Simulation summary

PBE0@PBE predicts that PbCa$_{2}$F$_{6}$(10-10) surface (space group P-3m1, #164) (10.4 Å slab) has a calculated band gap of 6.8 eV. vdW-DF-cx gives C54-titanium disilicide a calculated band gap of 0.0 eV. Experiment gives TiSi2 (Fddd) a band gap of 0 eV (a metal, no gap). GLLB-SC gives Ga$_{2}$Se$_{3}$ (gallium(III) selenide) (space group P6$_{1}$22, #178) a calculated band gap of 2.2 eV. In the lab, Ga2Se3 (phase not stated) shows a band gap of 2.0 eV. PBE predicts that MgCaF$_{4}$ (space group P4/mmm, #123) has a calculated band gap of 6.1 eV. GW (G₀W₀@PBE) gives InGaAl4P6 (space group C222) a calculated band gap of 2.2 eV. HSE06 predicts that Ga$_{2}$InAlAs$_{4}$ (space group Pm, #6) has a calculated band gap of 1.1 eV. HSE06@PBE predicts that HfSiO$_{4}$ (hafnium silicate) (space group Cmmm, #65) has a calculated band gap of 3.8 eV. When HfSiO4 (amorphous) is measured, the band gap is 6.0 eV. PBE gives RhRu(11-20) surface (space group R-3m, #166) (5.4 Å slab) a calculated band gap of 0.0 eV. HSE06@PBE gives Ca$_{2}$BaSb$_{2}$ (space group P-3m1, #164) a calculated band gap of 1.7 eV. HSE06@PBE gives AlInSb$_{2}$(11-20) surface (space group P3m1, #156) (4.5 Å slab) a calculated band gap of 2.0 eV. vdW-DF2 gives a sheet of PbSeO$_{3}$ (lead selenite) (space group P2$_{1}$/m, #11) (layer number N = 1) a calculated band gap of 3.1 eV. In the lab, bulk PbSeO3 (P21/m) shows a band gap of 3.17 eV. PBEsol predicts that CsCl-type cesium iodide(110) surface (9.6 Å slab) has a calculated band gap of 3.4 eV. Experiment gives bulk CsI (Pm-3m) a band gap of 6.2 eV.